First-principles data

rocksalt CsF (space group #225), under an applied pressure of 4 GPa; PBEsol; calculated minimum vertical band gap: 5.382 eV
tetragonal Ga2AlN3 (space group #119), +1% (001) biaxial strain, out-of-plane dimension fixed; HSE06; calculated minimum vertical band gap: 3.623 eV [experiment: Ga2AlN3 (alloy, P63mc): band gap 4.09 eV (film, photoluminescence peak)]
zinc-blende GaAs (space group F-43m); HSE06@PBE; calculated minimum vertical band gap: 1.127 eV [experiment: band gap 1.42 eV (300 K, bulk)]
half-Heusler LiZnP, [111] axis strained by -2.25%, remaining dimensions unchanged; HSE06@PBE; calculated minimum vertical band gap: 2.627 eV
hexagonal La2O3 (space group P-3m1), at 4 GPa; r²SCAN; calculated minimum vertical band gap: 4.361 eV [experiment: La2O3 (C-form, Ia-3): optical gap 5.6 eV (film, onset of strong absorption, UV absorption edge)]
trigonal CaAlSiH (space group #156), biaxial ε_∥ = -1%, (0001) plane; HSE06@PBE; calculated minimum vertical band gap: 1.769 eV
delafossite CuLaO2; vdW-DF-cx; calculated minimum vertical band gap: 2.561 eV
layered LiRhO2 (space group #166), -3% (0001) biaxial strain, out-of-plane dimension fixed; HSE06@PBE; calculated minimum vertical band gap: 3.405 eV